| crystal | symmetry | case | experiment | theory | remark | result |
|---|---|---|---|---|---|---|
| Mn9Zn2CuO16 | #5 | - | - | PBE+U | - | formation energy -1.9 eV atom⁻¹ |
| HfPbGeSiO8 | P-1 | - | - | LDA | - | reciprocal of the direction-averaged inverse hole effective mass 1.624 mₑ |
| NiHfSi2 | #51 | - | - | SevenNet-l3i5 (machine-learned potential) | - | V/N 15 Å³ per atom |
| TiHf2S6 | #12 | biaxially strained by +2% in the (001) plane | - | r²SCAN0 | - | computed bandgap 2.2 eV |
| AlSc3Zn2O8 | #166 | biaxially strained by +1% in the (0001) plane | - | PBEsol | - | lattice constant a 6.162 Å; lattice parameter c 14.53 Å; crystal density 4.386 g/cm³; nearest-neighbor distance averaged over all atoms 1.991 Å; smallest first-neighbour distance of aluminum 1.972 Å; distance from Al to its farthest first-shell neighbor 1.972 Å |
| Fe3Mn | #123 | - | - | MEAM (force field) | - | relative energy E_rel (reference: Cmmm structure) 8.06 meV per atom |
| BaSrTi2O6 | P4/mmm | +3% biaxial strain in the (001) plane | - | PBE | doubtful | reciprocal of the direction-averaged inverse hole effective mass 1.198 mₑ |
| 3R-MoSSe | - | biaxially strained by -2% in the (0001) plane | - | GFN1-xTB (tight binding) | doubtful: it relaxed to a cell whose proportions differ from the given one's by over 8% | reciprocal of the direction-averaged inverse hole effective mass 1.239 mₑ; strain-induced change in total energy 8.267 meV per atom; mean in-plane normal stress in the tension-positive convention -3.642 GPa |
| SnGe2Si3N8 | #5 | - | - | HSE06@PBE | - | computed bandgap 3.8 eV |
| InGaSe2 | R3m | - | - | SevenNet-0+D3(BJ) (machine-learned potential) | - | formation energy -0.5 eV atom⁻¹ |
| cadmium telluride (CdTe) | - | uniaxial strain ∥ [110]: +2.4%, transverse dimensions constant | unstrained CdTe (F-43m): band gap = 1.4 eV (298 K, direct) | PBE0 | - | computed direct gap E_g,dir 1.837 eV |
| Au3TlS2 | #12 | - | - | PET-OMAD-S (machine-learned potential) | - | formation energy 0.0 eV atom⁻¹ |
| Ga2In2Se3Te | #156 | biaxially strained by -2.4% in the (0001) plane | - | r²SCAN+D3(BJ) | - | lattice constant a 3.872 Å; lattice parameter c 16.99 Å; crystal density 5.522 g/cm³; nearest-neighbor distance averaged over all atoms 2.579 Å; smallest first-neighbour distance of selenium 2.499 Å; distance from Se to its farthest first-shell neighbor 2.611 Å |
| ScAlO3 | R32 | -2% uniaxial strain along [0001] | - | vdW-DF | - | reciprocal of the direction-averaged inverse hole effective mass 1.216 mₑ |
| Zn2MgO3 | #44 | under 5 GPa | - | vdW-DF-cx | - | electron effective mass m* 0.24 mₑ |
| GeSi3C3Sn | #156 | under 3 GPa | - | TPSS | - | computed bandgap 0.0 eV |
| SiC | Imm2 | - | SiC (R3m): volume = 10.36 Å³/atom (diffraction) | PBEsol | - | V/N 11 Å³ per atom |
| PbZr2SiO8 | #119 | +1.6% uniaxial strain parallel to [001] | - | PBEsol | - | lattice constant a 6.733 Å; lattice parameter c 6.599 Å; crystal density 6.058 g/cm³; nearest-neighbor distance averaged over all atoms 1.887 Å; smallest first-neighbour distance of silicon 1.662 Å; distance from Si to its farthest first-shell neighbor 1.662 Å |
| VLiF4 | #88 | opposite spins on successive (001) layers | - | PBEsol | - | net magnetic moment μ 0.0 μB per atom |
| Mg2Co | #164 | - | - | PBE | - | V/N 17 Å³ per atom |
| full-Heusler SnFeCo2 | - | - | - | PET-OMat-S (machine-learned potential) | - | lowest optical phonon frequency at Γ (imaginary shown as negative) 173.4 cm⁻¹ |
| stannite-type copper cadmium tin selenide | - | biaxially strained by +0.5% in the (001) plane | unstrained Cu2CdSnSe4 (I-42m): volume = 24.26 Å³/atom (diffraction) | PET-MAD-S 1.6 (machine-learned potential) | - | V/N 25 Å³ per atom |
| Sn2Ag3Cu3 | #99 | biaxially strained by -4.5% in the (001) plane | - | MACE-MPA-0 (machine-learned potential) | - | V/N 17 Å³ per atom |
| orthorhombic silicon disulfide | - | - | - | LDA | - | electron effective mass m* 0.87 mₑ |